Calculated properties

MACE-MPA-0 (machine-learned potential) run on Pb2ZrTiO6 (lead zirconium titanium oxide) in Pmm2, #25 (remark: doubtful: it relaxed to a cell whose proportions differ from the given one's by over 8%) finished: G_Hill = 24.02 GPa, Hill-averaged Young's modulus = 64.01 GPa, polycrystalline Poisson's ratio ν (Hill average) = 0.332, polycrystalline longitudinal sound velocity = 3.614 km/s, transverse sound velocity vt of the polycrystalline aggregate = 1.811 km/s, elastic Debye temperature θD = 246.7 K [experiment: PbZr0.5Ti0.5O3 (alloy): shear modulus = 30 GPa (ceramic, sample possibly porous)]
PBEsol run on CdZn2In2O6 (cadmium zinc indium oxide) in R3m, #160, (11-20) in-plane biaxial strain of +1.6%, no out-of-plane cell relaxation (remark: doubtful) finished: harmonic average of the effective mass of holes over crystal directions = 0.930 mₑ, E_strained − E_unstrained = 5.664 meV atom⁻¹
PBE run on PtNiGeSi in P4mm, #99 finished: mean atomic volume = 14.2 Å3/atom
HSE06 run on Ba2TiSnO6 (barium titanium tin oxide) in Fm-3m, #225, (110)-plane biaxial strain: +2.25% finished: calculated bandgap energy = 3.89 eV
PET-MAD-S 1.6 (machine-learned potential) run on ScVC2 (scandium vanadium carbide) in R-3m, #166 finished: lowest optical phonon frequency at Γ (imaginary shown as negative) = 130.8 1/cm
PBEsol run on Cu in Fm-3m, #225 finished: mean atomic volume = 11.3 Å3/atom [experiment: volume = 11.81 Å³/atom (diffraction)]
PBE run on CrTiZrN3 (chromium titanium zirconium nitride) in Imm2, #44, (001)-plane biaxial strain: +1% finished: electronic DOS in a window of about ±0.2 eV centered on the Fermi energy = 0.355 states/eV per atom, spin polarization P close to the Fermi level = -18.51 %, largest single-site spin moment (m_max) = 2.164 Bohr magnetons, E_strained − E_unstrained = 2.880 meV atom⁻¹, average in-plane stress (σxx + σyy)/2 (tensile > 0) = 4.562 GPa
TPSS run on HfBrCl in P4/nmm finished: electronic DOS in a window of about ±0.2 eV centered on the Fermi energy = 1.223 states/eV per atom
PW91 run on NaNbS2 (sodium niobium sulfide) in P63/mmc, #194, (10-10)-plane biaxial strain: -3.6% finished: calculated minimum direct energy gap = 1.385 eV
PET-OMat-S (machine-learned potential) run on Li2CdSrH6 (lithium cadmium strontium hydride) in P4/mmm, #123 (remark: doubtful: the cell is unstable against strain in DFT) finished: c11 = 80.23 GPa, c12 = 33.47 GPa, c13 = 17.14 GPa, c33 = 98.75 GPa, c44 = -8.82 GPa
PBE run on AlSbO4 in P3121, #152 finished: heat of formation = -1.84 eV per atom
SCAN run on rhombohedral Sb, uniaxial strain ε = +2.4% along [0001] finished: calculated bandgap energy = 0.00 eV [experiment: unstrained Sb (amorphous): band gap = 0.1 eV]
PBE run on HfVSe2Te2, freestanding sheet, uniaxial strain εxx = -1%, x ∥ shortest lattice vector finished: a = 3.660 Å, lattice parameter b = 6.402 Å, average distance from each atom to its closest neighbor = 2.637 Å, thickness between the outermost atoms = 3.429 Å, shortest bond length from Hf to its first coordination sphere = 2.615 Å, longest Hf–neighbour distance in the first coordination sphere = 2.907 Å
LDA run on intermetallic Fe2CoPd3Ni2 in Pmmm, #47, (100)-plane biaxial strain: -1.5% finished: mean atomic volume = 11.8 Å3/atom
PBEsol+D3(BJ) run on AlSe, sheet, +0.75% uniaxial strain along a shortest lattice vector finished: average electron effective mass = 0.32 mₑ
rigid-ion Morse (force field) run on SnSiO4 in Cmmm, #65, (100)-plane biaxial strain: -3% finished: lowest optical phonon frequency at Γ (imaginary shown as negative) = -39.05 1/cm
PET-OMAD-S (machine-learned potential) run on rock-salt BaSe, (001)-plane biaxial strain: -0.75% finished: mean atomic volume = 34.9 Å3/atom [experiment: unstrained BaSe (Fm-3m): volume = 35.94 Å³/atom (diffraction)]
PBE run on Bi2Te2Se, freestanding sheet, biaxial in-plane strain ε = +1% (remark: doubtful) finished: EA = 5.03 eV
SevenNet-l3i5 (machine-learned potential) run on MoC (molybdenum carbide) in P63mc, #186 (remark: doubtful: it relaxed to a cell whose proportions differ from the given one's by over 8%) finished: mean atomic volume = 11.2 Å3/atom
LDA run on ScInGa2O6 in R3 finished: calculated minimum direct energy gap = 2.854 eV
PBE run on HfTiO4 in P2/c, +1.6% biaxial strain in the (001) plane, other dimensions held finished: average distance from each atom to its closest neighbor = 1.957 Å, shortest bond length from Hf to its first coordination sphere = 2.053 Å, longest Hf–neighbour distance in the first coordination sphere = 2.256 Å
rSCAN run on Hf3ZrC3O in Pmmm, #47 finished: electronic DOS in a window of about ±0.2 eV centered on the Fermi energy = 0.184 states/eV per atom
PET-OMat-S (machine-learned potential) run on tetragonal SrC2 in I4/mmm, #139, uniaxial strain ε = +3% along [001] finished: mean atomic volume = 19.6 Å3/atom [experiment: unstrained SrC2 (I4/mmm): volume = 19.09 Å³/atom (diffraction)]
PET-MAD-S 1.6 (machine-learned potential) run on Ta2O5 (tantalum oxide) in Pmm2, #25, (001)-plane biaxial strain: -2% finished: mean atomic volume = 12.1 Å3/atom [experiment: unstrained Ta2O5 (Pmmm): volume = 12.73 Å³/atom (diffraction)]
PBE run on Ga2AlP2As in P3m1, #156, uniaxial strain ε = +2% along [1-100] finished: E_strained − E_unstrained = 3.106 meV atom⁻¹, uniaxial stress (tension positive) = 2.313 GPa
PBEsol run on Ge3Si7 in R3m, -0.8% biaxial strain in the (010) plane (remark: doubtful: the gap is so narrow that the bands may be inverted) finished: harmonic average of the effective mass of holes over crystal directions = 0.159 mₑ
PBE run on GaAl2As3 (gallium aluminum arsenide) in I-4m2, #119, (001)-plane biaxial strain: -1% finished: εzz (z normal to the (001) plane) = 0.908 %
PET-MAD-S 1.6 (machine-learned potential) run on HfZrSe4 (hafnium zirconium selenide) in P21/c, #14 finished: mean atomic volume = 25.4 Å3/atom
BLYP run on Sn3SiO8 in Cmmm, +3% biaxial strain in the (100) plane finished: average electron effective mass = 0.17 mₑ
PBEsol run on La2FeAlO6 (lanthanum iron aluminum oxide) in P4/mmm, #123 (remark: doubtful) finished: net magnetic moment μ = 0.25 μB/atom
LDA run on GeSi3C3Sn in P3m1, #156, pressurized to 4 GPa finished: electronic DOS in a window of about ±0.4 eV centered on the Fermi energy = 0.155 states/eV per atom
PBE run on CsCl-type RbI finished: polycrystalline Poisson's ratio ν (Hill average) = 0.286, polycrystalline longitudinal sound velocity = 2.184 km/s, transverse sound velocity vt of the polycrystalline aggregate = 1.195 km/s, elastic Debye temperature θD = 111.4 K [experiment: RbI (B1, Fm-3m): longitudinal speed of sound = 2.24 km/s (polycrystal), transverse speed of sound = 1.16 km/s (polycrystal); RbI (Fm-3m): Debye temperature = 115 K (measured at about half the Debye temperature); RbI (rock salt, Fm-3m): Poisson's ratio = 0.304 (295 K, Hill average of measured single-crystal constants, ultrasonic pulse)]